DFT results

| Crystal | Space group | Functional | Volume [Å³/atom] | experiment |
|---|---|---|---|---|
| B2 RuAl | - | r²SCAN | 13.2 | volume = 13.39 Å³/atom (diffraction) |
| fluorite-type LuH2 | Fm-3m | PBE+D3 | 10.2 | volume = 10.62 Å³/atom (diffraction) |
| orthorhombic Fe4O5 | Cmcm, no. 63 | HSE | 9.9 | volume = 9.94 Å³/atom (diffraction) |
| pyrochlore KOs2O6 | - | HSE | 14.2 | volume = 14.25 Å³/atom (diffraction) |
| ScAg2 | I4/mmm | vdW-DF3-opt2 | 18.4 | - |
| weissbergite (TlSbS2) | P-1 | r2SCAN0 | 28.1 | volume = 26.66 Å³/atom (diffraction) |
| cerussite (PbCO3) | - | BEEF-vdW | 14.4 | volume = 13.50 Å³/atom (diffraction) |
| cubic Ru2TiGe | Fm-3m, no. 225 | revTPSS | 13.6 | - |